Formula & Space group & Case & experiment & Method & Remark & Result \\
\hline
Hf4Se3S5 & Cm & - & - & HSE06@PBE & - & theoretical smallest valence-to-conduction band gap at the same k-point 1.590 eV \\
wurtzite HgS & - & - & HgS (P3121): band gap = 2.0 eV (red form) & HSE06 & - & theoretical band-gap energy 0.5 eV \\
WNbSi4 & P21/m & (010) slab, film thickness 4.6 Å & - & GGA-PBEsol & - & nearest-neighbor distance averaged over all atoms 2.538 Å; vertical distance between the film's topmost and bottommost nuclei 2.721 Å; minimum interatomic distance 2.515 Å \\
ZnMgSiO4 & Imma & neutral O monovacancy (VO) (next to 1 Mg, 1 Si and 2 Zn), vs. pure elements, 28 atoms/cell & - & r²SCAN & - & formation enthalpy 5.6 eV \\
Mg4La2KRbO8 & I4/mmm & - & - & GGA-PBE & doubtful & harmonic average of the effective mass of holes over crystal directions 1.033 m_0 \\
Zn2MgO3 & I-4m2 & neutral O monovacancy (VO) (next to 4 Zn), -2.4% biaxial strain in the (001) plane, 30-atom supercell & Zn2MgO3 (alloy, P63mc): band gap = 3.99 eV (film, optical transmission) & HSE06@PBE & - & theoretical width of the largest electronic gap close to EF 3.517 eV; theoretical highest occupied to lowest unoccupied eigenvalue gap 3.517 eV \\
Ge2SbAsTe5 & P3m1 & In dopant on a Ge site (InGe) (site 2 of 2), 1/8 substitution & - & rev-vdW-DF2 & doubtful & substitution energy E_sub -0.3 eV \\
diamond cubic Si & Fd-3m & (001) slab, H-terminated 9.5 Å slab & - & GGA-PBEsol & - & surface formation energy with respect to the bulk and H2 molecules 0.494 J/m² \\
Ge2Si & Pmn21 & neutral Si monovacancy (VSi) (site 1 of 2), in the germanium-rich limit, using a cell of 24 atoms & - & GGA-PBE & doubtful & formation enthalpy 2.3 eV \\
InSc4N5 & I4/mmm & (110) slab, film thickness 6.8 Å & - & WC & - & theoretical smallest valence-to-conduction band gap at the same k-point 0.937 eV \\
w-InN & - & (11-20) slab, film thickness 5.3 Å & - & PET-OMAD-S (machine-learned potential) & - & E_surf 1.5 J/m² \\
Sr2AgAuBi2 & P-6m2 & (11-20) surface, 9.8 Å film & - & GGA-PBE & - & theoretical smallest valence-to-conduction band gap at the same k-point 0.253 eV \\